{"compound": "trimanganese tetraoxide (Mn3O4)", "space_group": "Cmcm", "method": "r2SCAN", "average volume per atom [Å³/atom]": 10, "lab value": "Mn3O4 (I41/amd): volume 11.16 Å³/atom (diffraction)"}
{"compound": "Bi3BrCa5", "space_group": "P6_3/mcm", "method": "r2SCAN", "ΔEf [eV/atom]": -1.3}
{"compound": "Ba3AsTe", "space_group": "Fddd", "method": "r2SCAN", "calculated density [g/cc]": 4.13, "energy relative to competing phases [meV atom⁻¹]": 32, "cohesive energy of the solid [eV/atom]": 3.74, "DOS(EF) [per eV per atom]": 0.10}
{"compound": "CaFe2O5Sr", "space_group": "Cm", "method": "r2SCAN+U", "theoretical electronic band gap [eV]": 2.2}
{"compound": "GdPt6Si3", "space_group": "P6_3/m", "method": "r2SCAN", "remark": "the magnetic order is undecided", "total magnetic moment per atom [μ_B/atom]": 0.0}
{"compound": "Co3F15Sc2", "space_group": "P2/m", "method": "r2SCAN+U", "maximum local magnetic moment [μ_B]": 3.14, "volume magnetization μ0M [T]": 0.00, "FM stabilisation energy against the most favourable competing order [meV per magnetic atom]": -106}
{"compound": "magnesium fluorosilicate (MgSiF6)", "space_group": "P312", "method": "HSE06", "theoretical smallest direct band-gap energy Eg,dir [eV]": 10.41, "calculated density [g/cc]": 3.31, "energy relative to competing phases [meV atom⁻¹]": 48}
{"compound": "ClCrSe", "space_group": "P-3m1", "method": "r2SCAN+rVV10", "calculated density [g/cc]": 4.34, "cohesive energy of the solid [eV/atom]": 3.77}
{"compound": "Li2MnSiO4", "space_group": "P1", "method": "r2SCAN+U", "average volume per atom [Å³/atom]": 11, "lab value": "Li2MnSiO4 (Pmn21): volume 10.52 Å³/atom (295 K, diffraction)"}
{"compound": "Dy2B4O9", "space_group": "P-1", "method": "HSE06", "average volume per atom [Å³/atom]": 9}
{"compound": "Bi3Cl2O4Rb", "space_group": "Amm2", "method": "G0W0@r2SCAN (with r2SCAN's spin-orbit coupling added)", "theoretical lowest direct energy gap at the G0W0 level including spin–orbit interaction [eV]": 3.81, "theoretical minimum direct gap minus fundamental gap from G0W0 with spin-orbit coupling [eV]": 0.08}
{"compound": "Ba2CaO6Te", "space_group": "Fm-3m", "method": "HSE06", "theoretical smallest direct band-gap energy Eg,dir [eV]": 5.22}
{"compound": "Hf4CuSi4", "space_group": "C2/m", "method": "r2SCAN", "calculated density [g/cc]": 10.07, "energy relative to competing phases [meV atom⁻¹]": -9, "cohesive energy of the solid [eV/atom]": 6.13, "DOS(EF) [per eV per atom]": 0.32}
{"compound": "Cu3PSSe3", "space_group": "Pmn2_1", "method": "r2SCAN+rVV10", "calculated density [g/cc]": 5.28, "energy relative to competing phases [meV atom⁻¹]": -2, "cohesive energy of the solid [eV/atom]": 3.63}
{"compound": "AsSbTe3", "space_group": "R3c", "method": "an optimally tuned hybrid (PBE-based, with a spin-orbit correction)", "theoretical Eg^dir − Eg (optimally tuned hybrid) [eV]": 0.02}
{"compound": "F4NaTi", "space_group": "Fdd2", "method": "r2SCAN+U", "ΔEf [eV/atom]": -3.5}
{"compound": "Mn2RhSb4Sr2", "space_group": "P4mm", "method": "r2SCAN", "maximum local magnetic moment [μ_B]": 4.16, "volume magnetization μ0M [T]": 0.00, "Fermi-level spin polarization magnitude [%]": 0.0, "FM stabilisation energy against the most favourable competing order [meV per magnetic atom]": -241.9}
{"compound": "CrGe2LiO6", "space_group": "C2/c", "method": "r2SCAN", "total magnetic moment per atom [μ_B/atom]": 0.0}
{"compound": "Ta2Ru6B", "space_group": "Fm-3m", "method": "r2SCAN", "calculated density [g/cc]": 13.21, "cohesive energy of the solid [eV/atom]": 7.02, "DOS(EF) [per eV per atom]": 0.628}
{"compound": "Y2Ni8Zn9", "space_group": "R-3m", "method": "r2SCAN", "calculated density [g/cc]": 7.90, "energy relative to competing phases [meV atom⁻¹]": 79, "cohesive energy of the solid [eV/atom]": 3.35, "DOS(EF) [per eV per atom]": 0.59}
{"compound": "As2Cd3SnTe2", "space_group": "Pmc2_1", "method": "PBEsol", "calculated density [g/cc]": 5.66, "DOS(EF) [per eV per atom]": 0.01}
{"compound": "F11NaPdZr2", "space_group": "C2/m", "method": "PBE", "ΔEf [eV/atom]": -3.1}
{"compound": "Br6SnTl2", "space_group": "Fm-3m", "method": "HSE06", "theoretical electronic band gap [eV]": 2.1}
{"compound": "Cu2S4SnTl2", "space_group": "Ibam", "method": "r2SCAN+rVV10", "ΔEf [eV/atom]": -0.4}